## HgSeTeZn [R3m, #160]
vdW-DF-cx results
volume: 29 A^3/atom

## CdPSe3, two-dimensional crystal, +4% biaxial strain in its plane
r²SCAN results
remark: without LO-TO splitting
highest Γ-point phonon frequency: 471 cm-1

## gallium aluminum phosphide (GaAl2P3) [P3m1, #156]
HSE06@PBE results
calculated band gap: 2.3 eV

## Te-I, -0.8% uniaxial strain along [1-100]
SevenNet-l3i5 (machine-learned potential) results
lowest q = 0 optical phonon frequency ν_opt (minus sign if imaginary): 56.41 cm-1

## scandium aluminum gallium nitride (Sc4AlGaN6) [C2, #5]
PBE results
bulk modulus B: 203 GPa

## Li-Ca-In compound LiCaIn2 [F-43m, #216]
r²SCAN results
remark: doubtful: it includes the strain energy of another functional's geometry
formation energy per atom: -0.3 eV per atom

## CaIrS2O [Cmcm], at 5 GPa
PBE results
calculated band gap: 0.0 eV

## HfZr2N3 [Immm]
PBEsol results
remark: without LO-TO splitting
highest Γ-point phonon frequency: 517 cm-1

## lutetium vanadium sulfide (LuVS4) [I41/amd, #141]
PET-OMat-S+D3(BJ) (machine-learned potential) results
formation energy per atom: -1.2 eV per atom

## HfZrGe2O8 [P2], +0.5% biaxial strain in the (100) plane
PBE results
volume: 13 A^3/atom

## SSeZn2 [P3m1, #156]
HSE03 results
calculated minimum direct band gap: 2.308 eV

## Hf-Co-Ga compound HfCoGa5 [P4/mmm, #123]
PBE results
volume: 16 A^3/atom

## ScBa2NbO6 [P4/mmm], +0.8% biaxial strain in the (001) plane
PBE results
calculated minimum direct band gap: 0.665 eV

## AsPTa2 [Imm2, #44], +3% uniaxial strain along [010]
PBE results
maximum first-shell As–neighbour separation r_max: 2.638 Å
average lateral strain: -1.038 %

## indium gallium aluminum phosphide (InGaAlP3) [P3m1, #156]
rSCAN results
calculated minimum direct band gap: 1.546 eV

## GaP [R-3m], +0.5% biaxial strain in the (11-20) plane
PBE+D4 results
remark: doubtful
me*: 0.27 mₑ
experiment: GaP (F-43m): electron mass = 0.25 m_e (n-type, cyclotron mass, B along [100], pulsed-field cyclotron resonance)

## Al2AsSb [P3m1]
WC results
volume: 26 A^3/atom

## Cs3PBr6 [Fm-3m]
SevenNet-0 (machine-learned potential) results
volume: 42 A^3/atom

## SiGe [R-3m], +1.5% uniaxial strain along [0001], other dimensions held
GFN1-xTB (tight binding) results
E_strain: 2.207 meV per atom
applied uniaxial stress (σ > 0 for tension): 1.981 GPa

## As2S6SnTl2 [P-3, #147], +2.4% biaxial strain in the (0001) plane, other dimensions held
LDA results
me*: 0.53 mₑ

## lithium tantalum oxide (LiTaO3) [Pnma, #62]
PBE results
formation energy per atom: -2.6 eV per atom
experiment: LiTaO3 (rhombohedral, R3c): formation enthalpy = -1416 kJ/mol, or -2.935 eV/atom (powder, 298 K, oxide melt solution calorimetry with thermochemical cycle)

## chromium iron antimonide (CrFe4Sb10) [P2/m, #10]
PBE results
largest local spin magnetic moment μ_spin: 2.290 μ_B

## Sc2Ni2Sn [P4/mbm]
r²SCAN results
calculated band gap: 0.0 eV

## niobium cobalt germanide (NbCo6Ge6) [P6/mmm, #191]
RPBE results
DOS near EF (about ±0.4 eV): 0.730 states/eV per atom